With PBEsol, we obtain for Al4PAsBiSb (Pm) a mean atomic volume of 25.9 Å³ per atom. Calculations on ordered AlAs0.4P0.4Sb0.2 (Imm2) with GFN1-xTB (tight binding) yield a mean atomic volume of 22.0 Å³ per atom. Calculations on scandium niobate (C2/m) with r²SCAN+D3(BJ) yield a mean atomic volume of 13.6 Å³ per atom. Calculations on Ca4Mg3CoS8 (Fmm2) with r2SCAN yield a mean atomic volume of 21.1 Å³ per atom. Calculations on La3YNi4O10 (Pm) with r2SCAN yield a mean atomic volume of 12.7 Å³ per atom. Calculations on Al4Zr2TiO12 (R-3) with HSE06 yield a mean atomic volume of 10.0 Å³ per atom. Calculations on Y3RhAgPdGa3 (P-6) with MACE-MPA-0 (machine-learned potential) yield a mean atomic volume of 20.5 Å³ per atom. Calculations on ZnGa2S2TeSe (P1) with PET-OMat-S (machine-learned potential) yield a mean atomic volume of 25.0 Å³ per atom. Calculations on ordered ZnP0.5Sb0.75As0.75 (P1) with PBEsol yield a mean atomic volume of 24.0 Å³ per atom. Calculations on V3Mo2Sn (Cmmm) with PBEsol yield a mean atomic volume of 14.8 Å³ per atom. With PET-OMat-S (machine-learned potential), we obtain for Zr3TaW8 (P3m1) a mean atomic volume of 18.4 Å³ per atom. Calculations on BaPt2As (Fddd) with OFR2 yield a mean atomic volume of 27.3 Å³ per atom. Calculations on KTlCu2Cl4 (I222) with PBEsol yield a mean atomic volume of 25.5 Å³ per atom. With BEEF-vdW, we obtain for YGaI4 (C2/m) a mean atomic volume of 45.3 Å³ per atom. With r2SCAN, we obtain for TiIrCuAl (F-43m) a mean atomic volume of 13.9 Å³ per atom. With PBEsol, we obtain for potassium trifluoroargentate(II) (I4/mcm) a mean atomic volume of 16.1 Å³ per atom. Experimentally, KAgF3 (Cmmm) has a volume of 16.10 Å³/atom (diffraction). With r²SCAN+D3(BJ), we obtain for As3SbSe2Te4 (Cm) (remark: doubtful: the cell's symmetry or starting geometry may have kept it from a lower structure) a mean atomic volume of 27.4 Å³ per atom. With PET-OMat-S (machine-learned potential), we obtain for Ti5TaIn4 (P4/mmm) a mean atomic volume of 19.0 Å³ per atom. With BEEF-vdW, we obtain for Hf3Co (Pm-3n) a mean atomic volume of 18.9 Å³ per atom. With r²SCAN+D3(BJ)-ATM, we obtain for NbRu5Al4 (P4/mmm) a mean atomic volume of 13.7 Å³ per atom. With PBEsol, we obtain for SnHg3Se4 (I-42m) a mean atomic volume of 30.9 Å³ per atom. Calculations on Ga2SnTe (I-42d) with r2SCAN yield a mean atomic volume of 30.0 Å³ per atom. With SevenNet-l3i5+D3(BJ) (machine-learned potential), we obtain for Cs5AuO2Te (P4/mmm) a mean atomic volume of 38.7 Å³ per atom. Calculations on Ti3GaN (R-3m) with PBEsol yield a mean atomic volume of 13.4 Å³ per atom.